When monoclinic ZrTiAg₈ [C2/m] is calculated with GGA-PBEsol (remark: doubtful: it relaxed to a cell whose proportions differ from the given one's by over 8%), the theoretical electronic band gap is 0.00 eV.
We ran r²SCAN on the (101̄1) surface of hexagonal YCr₆Ge₆ [P6/mmm] (11.6 Å film) and found that its density of electronic states g(E) within roughly 0.2 eV on either side of the Fermi level is 0.707 states/eV per atom.
When chalcopyrite CdSiAs₂ [I4̄2d] is calculated with r2SCAN0, the theoretical maximum bandgap in the neighbourhood of the Fermi energy is 2.551 eV and the theoretical gap between the highest occupied and lowest unoccupied levels is 2.551 eV. In the lab, CdSiAs2 (I-42d) shows a band gap of 1.55 eV.
When neutral Si_Ga in tetragonal Y₂GaSi₂ [P4/mbm] (30-atom cell, from the pure elements) is calculated with mBEEF (remark: doubtful: it includes the strain energy of another functional's geometry), the defect formation enthalpy ΔH_f is 0.81 eV.
We ran optB88-vdW on a free-standing 2D crystal of orthorhombic MgTeMoO₆ [P2₁2₁2] (1 layer) and found that its IP is 8.15 eV.
We ran HSE06 on the (101) surface of tetragonal Rb₂TeAt₆ [I4/m] (6.7 Å film) and found that its EA is 4.00 eV.
We ran HISS on Pb_Sn (next to 4 S and 2 Se) in a sheet of HfSn₂S₃Se₃ (16.7% Pb) and found that its theoretical maximum bandgap in the neighbourhood of the Fermi energy is 1.399 eV and its theoretical gap between the highest occupied and lowest unoccupied levels is 1.399 eV.
When inverse Heusler Mn2FeAl [F-43m] is calculated with r²SCAN, the density of electronic states g(E) within roughly 0.2 eV on either side of the Fermi level is 1.127 states/eV per atom, the average v_F is 2.514 10⁵ m/s, the spin polarisation in the vicinity of the Fermi level is -64.07 % and the max. atomic spin moment m_s is 3.514 μ_B.
We ran HISS on orthorhombic GeO₂ [Ima2] and found that its theoretical maximum bandgap in the neighbourhood of the Fermi energy is 6.957 eV and its theoretical gap between the highest occupied and lowest unoccupied levels is 6.957 eV. In the lab, GeO2 (rutile, P42/mnm) shows a band gap of 4.6 eV (single crystal, spectroscopic ellipsometry).
When neutral Znᵢ in monoclinic La₂Ru₂Zn [C2/m] (30-atom cell, from the pure elements) is calculated with optPBE-vdW (remark: doubtful: it includes the strain energy of another functional's geometry), the defect formation enthalpy ΔH_f is 1.84 eV.
We ran r²SCAN on the (010) surface of K3LaF6 [C2/m] (6.7 Å film) and found that its IP is 7.48 eV.
We ran HISS+SOC on orthorhombic Cd₃Hg₃Zn₂Se₈ [Cmm2] and found that its theoretical maximum bandgap in the neighbourhood of the Fermi energy is 1.180 eV and its theoretical gap between the highest occupied and lowest unoccupied levels is 1.180 eV.
When Te_Sb in enargite-type Cu₃SbS₄ (1 in 4) is calculated with vdW-DF3-opt2 (remark: doubtful: it includes the strain energy of another functional's geometry), the ΔE_sub is 0.72 eV.
When scheelite-type LuVO₄ [I4₁/a] is calculated with GGA-PBEsol, the heat of formation is -3.02 eV atom⁻¹.
We ran r²SCAN on tetragonal In₃GaP₄ [P4̄m2] and found that its a-axis length is 4.088 Å and its c-axis lattice parameter is 11.64 Å.
When Ga5AlN5As [P3] is calculated with GGA-PBEsol, the VRH shear modulus G is 87.95 GPa, the polycrystalline Young's modulus (Hill) is 222.4 GPa, the single-crystal elastic constant C11 is 281.7 GPa and the single-crystal elastic constant C12 is 103.4 GPa.
When monoclinic Ga₂SSeTe [Cm] is calculated with HISS, the theoretical electronic band gap is 1.87 eV.
We ran HSE06 on the (101) surface of tetragonal Nb₄GaSb₂ [I4/mcm] (6.7 Å film) and found that its density of electronic states g(E) within roughly 0.2 eV on either side of the Fermi level is 0.598 states/eV per atom.
When the (001) surface of monoclinic RbNaCdO₂ [C2/c] (7.2 Å film) is calculated with r²SCAN, the EA is 2.10 eV.
When a neutral Sb vacancy (site 4 of 6) in InAl5Sb6 [Pm] (24-atom cell, from the pure elements) is calculated with PBEsol+D3(BJ) (remark: doubtful: it includes the strain energy of another functional's geometry), the defect formation enthalpy ΔH_f is 3.20 eV.
We ran r2SCAN+rVV10 on Mn_Si in chalcopyrite MgSiAs₂ (1 in 8) and found that its theoretical maximum bandgap in the neighbourhood of the Fermi energy is 0.872 eV and its theoretical gap between the highest occupied and lowest unoccupied levels is 0.000 eV. In experiments on undoped MgSiAs2 (I-42d), the optical gap is 1.83 eV (at an unstated temperature).
When a neutral Se vacancy (site 1 of 4) in Ta2NbMoSe8 [P-6m2] (36-atom cell, from the pure elements) is calculated with PET-OMat-S (machine-learned potential) (remark: doubtful: it includes the strain energy of another functional's geometry), the defect formation enthalpy ΔH_f is 3.05 eV.
We ran GGA-PBEsol on the (010) surface of monoclinic MgCdTe₂ [Cm] (6.9 Å film) and found that its surface formation energy is 0.34 J/m2.
We ran r2SCAN+D3(BJ)+SOC on neutral v_Pd in orthorhombic SrPdAuGa₂ [Cmme] (30-atom cell, from the pure elements) and found that its defect formation enthalpy ΔH_f is 1.53 eV.